Calculated properties

r2SCAN meta-GGA run on mercury dichloride (Pnma) finished: ΔHf = -0.77 eV/atom; vs observed: formation enthalpy = -55 kcal/mol (HgCl2 type, 298 K)
B3LYP run on Ni2TiIn (Fm-3m) finished: spin moment of nickel = 0.14 μB, spin moment of titanium = 0.31 μB
vdW-DF2 run on Cr2N (P-31m) finished: spin moment of chromium = 1.34 μB
PET-OMATPES (a learned potential that was trained on r2SCAN), at its own relaxed structure and not DFT's run on GdPd3 (Pm-3m) finished: ΔHf = -0.86 eV/atom; vs observed: formation enthalpy = -319 kJ/mol, or -0.826 eV/atom (powder, direct synthesis calorimetry)